First-principles data

Q: What does GGA-PBEsol give for dicalcium cuprate [#71]?
A: The atomic volume is 12.2 Å³/atom.
In experiments on it, the volume is 12.56 Å³/atom (diffraction).